crystal	symmetry	case	experimental value	method	remark	result
BaInBO3F2	P-62c	-	-	DFT (PBEsol)	-	mass per unit volume 5.519 g/cm3; mean nearest-neighbor separation 1.841 Å; length of lattice vector a 5.005 Å; length of lattice vector c 9.679 Å; mean distance d_avg of the 5 nearest atoms from the In site 2.092 Å
L12 Fe3Pt	Pm-3m	-1% biaxial strain in the (001) plane	unstrained Fe3Pt (Pm-3m): ordered moment = 2.7 μB (for Fe)	r2SCAN meta-GGA	-	N(E) within ~0.2 eV of EF 0.933 states/eV per atom; average vF 2.908 10⁵ m/s; spin polarisation in the vicinity of the Fermi level -72.96 %; maximum atom-resolved spin moment 3.129 μ_B; strain energy per atom -2.329 meV atom⁻¹; direction-averaged in-plane stress σip (positive for tension) 1.898 GPa
zinc blende BeS	-	[001] axis strained uniaxially by -3%	-	r2SCAN meta-GGA	-	static dielectric constant ε0 7.0
BiSbSTe2	-	ultrathin sheet	-	HSE06@PBE	-	computed lowest direct bandgap 1.383 eV
TlMnF3	Pm-3m	at the lattice parameters of KMnF3	-	r2SCAN meta-GGA	-	bulk elastic modulus 92 GPa
TaTe2	P63/mmc	-	TaTe2 (phase not stated): density = 9.4 g/cm³ (monoclinic)	PBE+D3(BJ)	-	mass per unit volume 9.355 g/cm3; mean nearest-neighbor separation 2.789 Å; length of lattice vector a 3.626 Å; length of lattice vector c 13.60 Å; mean distance d_avg of the 3 nearest atoms from the Te site 2.789 Å
YAlO3	R32	-	-	r2SCAN meta-GGA	-	polycrystalline shear modulus in the Voigt-Reuss-Hill approximation 81.24 GPa; Hill-averaged Young's modulus 213.0 GPa; elastic tensor component C11 333.6 GPa; elastic tensor component C12 160.0 GPa; elastic tensor component C13 124.2 GPa
Si5C	I-4m2	-	-	Tersoff (force field)	doubtful: it relaxed to a cell whose proportions differ from the given one's by over 8%	volume 16.1 Å³/atom
Co2PI	P-6m2	-	-	PET-OMat-S (machine-learned potential)	-	bulk elastic modulus 99 GPa
Ga4Al2P3As3	P3m1	-	-	DFT (PBEsol)	doubtful: it includes the strain energy of another functional's geometry	formation energy -0.38 eV/atom
HfZrSe4	P-3m1	-	-	DFT-LDA	-	volume 23.4 Å³/atom
GeSi2O6	C222	-1.5% biaxial strain parallel to (001)	-	GLLB-SC	-	electron effective mass 0.59 m0
Pd3CuSn2	Immm	-	-	DFT (PBE)	-	bulk elastic modulus 113 GPa
Ba2GaTaO6	Fm-3m	-	-	DFT (PBEsol)	doubtful	direction-averaged hole mass mh (harmonic mean) 1.258 m0
MgZnO2	P3m1	-	-	DFT (PBEsol)	-	relative energy E_rel (reference: Cm structure) -1.08 meV atom⁻¹
InGaAl2As3Sb	P21	at p = 6 GPa	-	DFT (PBEsol)	-	volume 23.5 Å³/atom
Ba2SrSn3O9	P4/mmm	-	-	HSEsol	-	computed band gap 2.65 eV
SbAsF6	Pm	shear strain of +5.4% between the [100] and [010] directions	-	HSE06+D3(BJ)	-	computed band gap 5.99 eV
InAlSb2	R3m	at p = 8 GPa	-	SCAN	-	volume 28.2 Å³/atom
La2NiTi3O10	I-4m2	+1.5% biaxial strain parallel to (110)	-	DFT (PBEsol)	-	lattice strain perpendicular to the (110) planes -1.027 %
Ir4GeSi3	R3	-	-	DFT (PBEsol)	-	volume 13.5 Å³/atom
CsGaS2-mC16	C2/c	-2.4% biaxial strain parallel to (001)	unstrained CsGaS2 (C2/c): volume = 30.83 Å³/atom (diffraction)	RPBE	-	volume 35.2 Å³/atom
TaCu	P4/nmm	-	-	DFT-LDA	doubtful: it includes the strain energy of another functional's geometry	energy relative to the CuPt-type phase -138.4 meV atom⁻¹
rock-salt YSe	Fm-3m	-	-	DFT (PBEsol)	without LO-TO splitting	highest phonon wavenumber at q = 0 (without LO–TO splitting) 213 cm^-1
CoZrH3	Cmcm	magnetic ordering: ferromagnetic	-	LDA (VWN)	doubtful	maximum atom-resolved spin moment 0.000 μ_B
TiVCo2Si2	P21/m	-	-	DFT (PBE)	-	formation energy -0.71 eV/atom
Cd3S2Se	P3m1	at p = 3 GPa	-	PET-OMat-S (machine-learned potential)	-	polycrystalline shear modulus in the Voigt-Reuss-Hill approximation 15.54 GPa; Hill-averaged Young's modulus 43.11 GPa; elastic tensor component C11 89.64 GPa; elastic tensor component C12 52.69 GPa; elastic tensor component C13 47.98 GPa; elastic tensor component C33 96.16 GPa
MoSeTe	P-6m2	-	-	DFT-LDA	-	computed band gap 0.57 eV
NbZr2O6	P-3m1	+1% biaxial strain in the (11-20) plane, other dimensions held	-	DFT (PBE)	-	mean nearest-neighbor separation 2.195 Å; minimum first-shell distance around Zr 2.215 Å; distance from zirconium to the furthest atom in its first coordination sphere 2.256 Å
Ba4MgZnAs4	I222	-1.5% biaxial strain parallel to (001)	-	DFT (PBE)	doubtful	direction-averaged hole mass mh (harmonic mean) 0.486 m0
Ba2HfMnO6	P4/mmm	-	-	DFT (PBE)	not the ground state	density of states at the Fermi level 0.124 states/eV per atom; spin polarisation in the vicinity of the Fermi level 99.99 %; maximum atom-resolved spin moment 2.465 μ_B
cubic GeTe	Fm-3m	-	GeTe (amorphous): optical gap = 0.5 eV (300 K, photon energy where absorption coefficient is 100 cm-1, optical absorption)	r2SCAN+rVV10	doubtful: the gap is so narrow that the bands may be crossed or inverted	computed band gap 0.11 eV